Simulation summary

Task: estimate the AM05 result for GeSiC$_{2}$ [R3m] (-1.2% biaxial strain in the (11-20) plane).
Answer: calculated lowest direct bandgap 1.901 eV

Task: estimate the GGA-PBEsol result for D022 titanium trialuminide.
Answer: θ$_{D}$^el 681.5 K
In experiments on it, the Debye temperature is 681 K (single crystal, 295 K, from elastic constants, ultrasonic velocities).

Q: What does GGA-PBEsol give for HfSiC$_{2}$ [P3m1] (at 6 GPa) (remark: without LO-TO splitting)?
A: The highest phonon wavenumber at q = 0 (without LO–TO splitting) is 810 cm⁻¹.

Task: estimate the MACE-MPA-0 (machine-learned potential) result for AuCd-type MoPt.
Answer: volume 15.2 Å3/atom

Q: What does GGA-PBEsol give for rock-salt yttrium monosulfide?
A: The K$_{0}$ is 104 GPa.
Measurements on it find a bulk modulus of 93 GPa.

Task: estimate the GGA-PBE result for t-zirconium dioxide (+2% uniaxial strain along [110]).
Answer: average electron effective mass 0.79 mₑ

Q: What does optB88-vdW give for WV$_{2}$ [Fd$\bar{3}$m] (on the lattice of TaV2)?
A: The near-Fermi-level density of states (DOS, window half-width ≈ 0.2 eV) is 0.585 states/eV per atom.

Q: What does GGA-PBEsol give for LiMgAs [F-43m] (at 10 GPa)?
A: The volume is 16.8 Å3/atom.